Calculated properties

Compound & Space group & experiment & Functional & Cell volume per atom [Å^3/atom] \\
\hline
Ba2SmInSe5 & Cmc21 & volume 29.67 Å³/atom (153 K, diffraction) & DFT-PBEsol & 29.3 \\
LuPd3 & Pm-3m & volume 16.43 Å³/atom (diffraction) & PET-OMat (a learned potential that was trained on PBE), at its own relaxed structure and not DFT's & 16.9 \\
dirhenium heptoxide (Re2O7) & P212121, no. 19 & volume 14.38 Å³/atom (diffraction) & vdW-DF2 & 15.6 \\
TaAlCa2O6 & P21/c, no. 14 & - & r²SCAN0 & 10.9 \\